First-principles data

PET-OMAD-S+D3(BJ) (machine-learned potential) run on SO2 in P42/mbc finished: volume per atom = 13.8 Å3/atom [experimental value: SO2 (Aea2): volume = 18.45 Å³/atom (143 K, diffraction)]
r2SCAN run on ZrNH in F-43m finished: volume per atom = 10.5 Å3/atom
r2SCAN run on Cd2SO4 in P2/c (remark: doubtful: it includes the strain energy of another functional's geometry) finished: formation energy = -1.33 eV per atom
HSE06 run on NiPtSi2 in Pmn21 finished: formation energy = -0.65 eV per atom
r2SCAN run on Cu3RuF7 in Cm finished: DOS near EF (about ±0.4 eV) = 0.565 states/eV per atom, electron spin polarization in an energy window around EF = -95.82 %, maximum spin magnetic moment on a single atom = 0.670 Bohr magnetons
r2SCAN run on BeAg2SnTe3S in P1 finished: theoretical lowest direct bandgap = 0.795 eV
LDA run on Ca2Ta3O8 in C2/m finished: DOS near EF (about ±0.4 eV) = 0.258 states/eV per atom
PET-MAD-S 1.6 (machine-learned potential) run on SnCd5S2Se4 in C2/m finished: bulk elastic modulus = 62 GPa
LDA (VWN) run on HfPd2In in P4/mmm, [100] axis strained uniaxially by -1.5% finished: DOS near EF (about ±0.2 eV) = 0.514 states/eV per atom, average vF = 4.186 10⁵ m/s
r2SCAN run on Y3AlTe6 in R-3, under an applied pressure of 1 GPa finished: theoretical band gap = 0.70 eV
r²SCAN+D3(BJ) run on ZnGa2SiO6 in P-6m2, under an applied pressure of 4 GPa finished: volume per atom = 10.0 Å3/atom
r2SCAN run on Li2ScMnSe4 in P2/m finished: volume per atom = 19.8 Å3/atom